{"formula": "Sn4SbAs2", "sg": "P1", "xc": "DFT (PBEsol)", "electronic density of states near the Fermi level (within about 0.4 eV) [states/eV per atom]": 0.375, "energy relative to the I-42m ordering [meV/atom]": 10.38}
{"formula": "SrAu2GeS4", "sg": "I222", "xc": "DFT (PBEsol)", "remark": "doubtful", "unit-cell parameter a [Å]": 6.323, "c [Å]": 7.822}
{"formula": "Ba3HfMn2O9", "sg": "P-3m1", "case": "applied [0001]–[11-20] shear of +4.5%", "xc": "mBJ", "total magnetic moment per atom [μB per atom]": 0.00}
{"formula": "B2 MnPd", "xc": "DFT (PBEsol)", "remark": "not the ground state", "atomic volume [Å^3/atom]": 14.5, "measured": "volume = 15.63 Å³/atom (diffraction)"}
{"formula": "AgCu2In5", "sg": "Cm", "xc": "rev-vdW-DF2", "electronic density of states near the Fermi level (within about 0.2 eV) [states/eV per atom]": 0.337}
{"formula": "ZrSn3S7Te", "sg": "P3m1", "xc": "vdW-DF2", "electronic density of states near the Fermi level (within about 0.4 eV) [states/eV per atom]": 0.189}
{"formula": "CaCu2O3", "sg": "Pmmn", "case": "uniaxially strained by -3% along [100]", "xc": "HSE06 hybrid DFT", "electronic density of states near the Fermi level (within about 0.4 eV) [states/eV per atom]": 0.200, "energy difference ΔE with respect to the unstrained lattice [meV/atom]": 6.027, "axial stress under uniaxial loading (tensile positive) [GPa]": -5.014}
{"formula": "Sn5Ge3Si2", "sg": "Imm2", "xc": "PET-MAD-S 1.6 (machine-learned potential)", "remark": "without LO-TO splitting", "highest Γ-point phonon frequency [cm⁻¹]": 341}
{"formula": "C24H12Cl4N4O2S8", "sg": "P-1", "xc": "r2SCAN+D3(BJ)", "atomic volume [Å^3/atom]": 12.7, "measured": "volume = 13.26 Å³/atom (293 K, diffraction)"}
{"formula": "Cd4GeSiO8", "sg": "P2/m", "case": "(010) biaxial strain, ε = +1.6%", "xc": "PBE0-1/3", "calculated minimum direct band gap [eV]": 3.666}
{"formula": "LiBSe2", "sg": "I-42d", "case": "-1% uniaxial strain along [001]", "xc": "DFT-LDA", "effective mass of electrons [mₑ]": 0.39}
{"formula": "RbGdSeS", "sg": "P2/m", "xc": "DFT (PBEsol)", "B0 [GPa]": 41}